Simulation summary

DFT-PBEsol predicts that ScNbO4 (Cmmm) (-0.8% uniaxial strain along [100]) (remark: without LO-TO splitting) has a highest phonon wavenumber at q = 0 (without LO–TO splitting) of 806 1/cm.

PET-OMAD-S (machine-learned potential) predicts that PdAuSc (P4/mmm) (remark: without LO-TO splitting) has a highest phonon wavenumber at q = 0 (without LO–TO splitting) of 235 1/cm.

MACE-MPA-0 (machine-learned potential) predicts that ordered Hf<sub>0.5</sub>Zr<sub>0.5</sub>Ag<sub>2</sub> (Immm) (remark: without LO-TO splitting) has a highest phonon wavenumber at q = 0 (without LO–TO splitting) of 173 1/cm.

PET-OMat-S (machine-learned potential) gives Zr3Ta2AlC2 (P3m1) (remark: without LO-TO splitting) a highest phonon wavenumber at q = 0 (without LO–TO splitting) of 609 1/cm.

DFT-PBEsol predicts that KNaSe (P4/nmm) (remark: without LO-TO splitting) has a highest phonon wavenumber at q = 0 (without LO–TO splitting) of 209 1/cm.

PET-OMat-S (machine-learned potential) predicts that Ba2Pd3As3 (Immm) (remark: without LO-TO splitting) has a highest phonon wavenumber at q = 0 (without LO–TO splitting) of 212 1/cm.

EAM (force field) predicts that CuTa (Pm-3m) (remark: without LO-TO splitting) has a highest phonon wavenumber at q = 0 (without LO–TO splitting) of 215 1/cm.

SevenNet-0 (machine-learned potential) gives Ag3SO3F3 (R3) (remark: without LO-TO splitting) a highest phonon wavenumber at q = 0 (without LO–TO splitting) of 1246 1/cm.

HSE06+D3 gives CS<sub>2</sub> (Pnma) (remark: without LO-TO splitting) a highest phonon wavenumber at q = 0 (without LO–TO splitting) of 1574 1/cm. When CS2 (Cmce) is measured, the highest zone-centre phonon is 1530 cm⁻¹ (ATR infrared).

SevenNet-l3i5 (machine-learned potential) predicts that In<sub>12</sub>Cr (Im-3) (remark: not the ground state; without LO-TO splitting) has a highest phonon wavenumber at q = 0 (without LO–TO splitting) of 114 1/cm.

SevenNet-l3i5 (machine-learned potential) gives Sn<sub>6</sub>InCu (R-3) (remark: doubtful: it relaxed to a cell whose proportions differ from the given one's by over 8%; without LO-TO splitting) a highest phonon wavenumber at q = 0 (without LO–TO splitting) of 150 1/cm.

SevenNet-l3i5 (machine-learned potential) predicts that Ti<sub>2</sub>LaBaC<sub>5</sub> (P4/mmm) (remark: without LO-TO splitting) has a highest phonon wavenumber at q = 0 (without LO–TO splitting) of 641 1/cm.

rev-vdW-DF2 gives ordered In<sub>0.5</sub>Ga<sub>0.5</sub>Cl<sub>3</sub> (C2) (remark: without LO-TO splitting) a highest phonon wavenumber at q = 0 (without LO–TO splitting) of 288 1/cm.

SevenNet-0 (machine-learned potential) gives Al<sub>2</sub>Ga<sub>3</sub>N<sub>2</sub>P<sub>3</sub> (Cm) (remark: without LO-TO splitting) a highest phonon wavenumber at q = 0 (without LO–TO splitting) of 514 1/cm.

PET-OMat-S (machine-learned potential) predicts that Co<sub>5</sub>Pd<sub>4</sub> (I4/mmm) (remark: without LO-TO splitting) has a highest phonon wavenumber at q = 0 (without LO–TO splitting) of 250 1/cm.

DFT-PBEsol gives Al3In2N5 (Immm) (remark: without LO-TO splitting) a highest phonon wavenumber at q = 0 (without LO–TO splitting) of 717 1/cm.

MACE-MPA-0 (machine-learned potential) predicts that AgSc<sub>2</sub>CSn (P4/mmm) (remark: without LO-TO splitting) has a highest phonon wavenumber at q = 0 (without LO–TO splitting) of 559 1/cm.

PET-OMat-S (machine-learned potential) gives ZnSr<sub>3</sub>Sb<sub>2</sub>O<sub>9</sub> (P-3m1) (remark: without LO-TO splitting) a highest phonon wavenumber at q = 0 (without LO–TO splitting) of 752 1/cm.

SevenNet-l3i5 (machine-learned potential) gives AlCu<sub>2</sub>BO<sub>4</sub> (I-4) (remark: without LO-TO splitting) a highest phonon wavenumber at q = 0 (without LO–TO splitting) of 853 1/cm.

PET-OMat-S+D3(BJ) (machine-learned potential) predicts that ZrSiS (P4/nmm) (remark: without LO-TO splitting) has a highest phonon wavenumber at q = 0 (without LO–TO splitting) of 352 1/cm. Measurements on ZrSiS (P4/nmm) find a highest zone-centre phonon of 347 cm⁻¹ (tetragonal PbFCl-type, single crystal, 300 K, Raman spectroscopy).

PET-OMat-S (machine-learned potential) predicts that SnGa<sub>2</sub>Te (I-42d) (remark: without LO-TO splitting) has a highest phonon wavenumber at q = 0 (without LO–TO splitting) of 221 1/cm.

DFT-PBEsol predicts that Al<sub>8</sub>Co<sub>2</sub>Ni<sub>2</sub>W<sub>3</sub>Ru (Fmmm) (remark: without LO-TO splitting) has a highest phonon wavenumber at q = 0 (without LO–TO splitting) of 384 1/cm.

DFT-PBEsol gives Ta<sub>2</sub>NaRbO<sub>6</sub> (Amm2) (remark: without LO-TO splitting) a highest phonon wavenumber at q = 0 (without LO–TO splitting) of 859 1/cm.

PET-MAD-S 1.6 (machine-learned potential) predicts that Ga<sub>6</sub>Hf<sub>5</sub> (Cmmm) (remark: without LO-TO splitting) has a highest phonon wavenumber at q = 0 (without LO–TO splitting) of 314 1/cm.